DFT results

formula & symmetry & experiment & method & volume [Å³/atom] \\
\hline
MnFe2Si & Fm-3m & volume = 10.92 Å³/atom (diffraction) & DFT-LDA & 10 \\